Te2SO4F6 (space group P212121); r2SCAN; static dielectric constant ε$_0$: 8.2
Ba2CuO2F2 (space group I4/mmm); r2SCAN; 298 K rms displacement ⟨u_c²⟩^(1/2) of barium atoms: 0.077 Å; r.m.s. amplitude of thermal vibration of Ba transverse to the c-axis at T = 298 K: 0.081 Å; 298 K rms displacement ⟨u_c²⟩^(1/2) of copper atoms: 0.084 Å; r.m.s. amplitude of thermal vibration of Cu transverse to the c-axis at T = 298 K: 0.064 Å; 298 K rms displacement ⟨u_c²⟩^(1/2) of oxygen atoms: 0.107 Å; r.m.s. amplitude of thermal vibration of O transverse to the c-axis at T = 298 K: 0.078 Å
ErBi$_2$O$_4$Cl (space group P4/mmm); r2SCAN; mean energy of the longitudinal polar phonons: 48 meV
Sn$_2$TiCa$_2$O$_8$ (space group C2/m), 300 K; r2SCAN; lattice thermal conductivity: 7.1 W m⁻¹ K⁻¹; κ$_L$ (isotopically pure): 7.2 W m⁻¹ K⁻¹; κ$_L$ at 100 nm grain size: 4.4 W m⁻¹ K⁻¹; lattice thermal diffusivity (D$_{lat}$): 3.0 mm²/s; isochoric volumetric heat capacity: 2.41 MJ/(m³ K); heat-capacity-weighted anharmonic phonon linewidth as a percentage of frequency: 2.3
Na$_4$TeO$_5$ (space group P$\bar{1}$); r2SCAN; mean atomic volume: 12.1 Å³/atom; vs experiment: volume 11.88 Å³/atom (diffraction)
Au$_2$SrO$_4$ (space group I4$_1$/a), 600 K; r2SCAN; lattice thermal conductivity along the a axis: 6.4 W m⁻¹ K⁻¹; lattice thermal conductivity along the b axis: 6.4 W m⁻¹ K⁻¹; lattice thermal conductivity along [001]: 7.9 W m⁻¹ K⁻¹
RhAsSe (space group P2$_1$3), 300 K; r2SCAN; lattice thermal conductivity: 27 W m⁻¹ K⁻¹; κ$_L$ (isotopically pure): 29 W m⁻¹ K⁻¹; κ$_L$ at 100 nm grain size: 14 W m⁻¹ K⁻¹; lattice thermal diffusivity (D$_{lat}$): 12 mm²/s; isochoric volumetric heat capacity: 2.15 MJ/(m³ K); heat-capacity-weighted anharmonic phonon linewidth as a percentage of frequency: 0.16
CsLiN$_2$H$_4$ (space group P6$_2$22); r2SCAN; frequency of the strongest IR mode: 552 cm^-1; intensity of the strongest IR band: 386 km/mol; sum of IR intensities: 2109 km/mol; highest infrared-active longitudinal optical mode frequency: 3488 cm^-1
Nd$_2$O$_2$CN$_2$ (space group P$\bar{3}$m1), electron carriers; HSE06; Seebeck coefficient at room temperature and a carrier concentration of 1e+18 cm⁻³: -494 uV/K; Seebeck coefficient at room temperature and a carrier concentration of 1e+19 cm⁻³: -301 uV/K; Seebeck coefficient at room temperature and a carrier concentration of 1e+20 cm⁻³: -155 uV/K; Seebeck coefficient at room temperature and a carrier concentration of 1e+21 cm⁻³: -71 uV/K
SnLi$_8$O$_6$ (space group R$\bar{3}$), 300 K; r2SCAN; lattice thermal conductivity along the a axis: 5.1 W m⁻¹ K⁻¹; lattice thermal conductivity along the b axis: 5.1 W m⁻¹ K⁻¹; lattice thermal conductivity along [001]: 6.0 W m⁻¹ K⁻¹
IrLaBa$_3$O$_6$ (space group R$\bar{3}$c), 600 K; r2SCAN; median free path ℓ of the phonons that carry heat: 12 nm; median group velocity v$_g$ of the heat carriers: 2.3 km s⁻¹; median lifetime of heat-carrying phonons: 4.9 ps
chalcopyrite-type NaPN$_2$, 600 K; r2SCAN; lattice thermal conductivity: 8.6 W m⁻¹ K⁻¹; κ$_L$ (isotopically pure): 8.6 W m⁻¹ K⁻¹; κ$_L$ at 100 nm grain size: 6.2 W m⁻¹ K⁻¹; lattice thermal diffusivity (D$_{lat}$): 2.6 mm²/s; isochoric volumetric heat capacity: 3.31 MJ/(m³ K); heat-capacity-weighted anharmonic phonon linewidth as a percentage of frequency: 2.7
CoCa$_4$O$_6$ (space group R$\bar{3}$c); r2SCAN+U; average phonon frequency of the Ca atoms: 229 cm^-1; average phonon frequency of the Co atoms: 338 cm^-1; average phonon frequency of the O atoms: 395 cm^-1
MgSrBaSi$_2$O$_7$ (space group P2$_1$), p-type transport; r2SCAN + SOC (remark: The holes are so heavy that they may hop rather than move in bands, which the calculation assumes); Seebeck coefficient at 900 K and a carrier concentration of 1e+18 cm⁻³: 857 uV/K; Seebeck coefficient at 900 K and a carrier concentration of 1e+19 cm⁻³: 659 uV/K; Seebeck coefficient at 900 K and a carrier concentration of 1e+20 cm⁻³: 460 uV/K; Seebeck coefficient at 900 K and a carrier concentration of 1e+21 cm⁻³: 262 uV/K
Al$_4$SiO$_8$ (space group C2/m), 600 K; r2SCAN; third-order anharmonic force in classically sampled thermal configurations as a percent of the harmonic force: 16; percentage contribution of four-phonon processes to the scattering of heat-carrying phonons: 7; tunnelling contribution as a percentage of thermal conductivity: 9
SrAg4Sb2 (space group R-3m); r2SCAN + SOC (remark: The undoped crystal's own electrons and holes change the coefficient by 10 μV/K or more up to 10²¹ per cm³ at 300 K, up to 10²¹ at 600 K and up to 10²¹ at 900 K, and the second set's often at heavier doping and lower temperature too. Those values, of which some even have their sign reversed, hang on the overlap, and on giving electrons and holes the same relaxation time. r2SCAN can close a real gap. HSE06 gives these bands no gap); intrinsic a-axis conductivity per unit relaxation time (σ$_a$/τ) at room temperature: 95 ×10¹⁸ per Ω m s; intrinsic a-axis conductivity per unit relaxation time (σ$_a$/τ) at T = 600 K: 97 ×10¹⁸ per Ω m s; intrinsic a-axis conductivity per unit relaxation time (σ$_a$/τ) at T = 900 K: 99 ×10¹⁸ per Ω m s; σ$_{cc}$/τ at zero doping and T = 300 K: 85 ×10¹⁸ per Ω m s; σ$_{cc}$/τ at zero doping and T = 600 K: 86 ×10¹⁸ per Ω m s; σ$_{cc}$/τ at zero doping and T = 900 K: 88 ×10¹⁸ per Ω m s